Compound & Symmetry & Case & Method & Result & measured \\
\hline
CuZr$_4$P & No. 124 & neutral vacant copper site, 24-atom supercell, referenced to the pure elements & MACE-MPA-0 (machine-learned potential) & E$_{form}$ 1.44 eV & - \\
TeO3 & R-3c & Ti substituting for Te, 1 in 8 & r2SCAN+SOC & computed widest gap in the density of states around E$_F$ 1.952 eV; computed gap between the highest occupied and lowest unoccupied levels 0.000 eV & undoped TeO3 (VF3-type rhombohedral (phase I, beta-TeO3), R-3c): band gap = 3.25 eV (powder) \\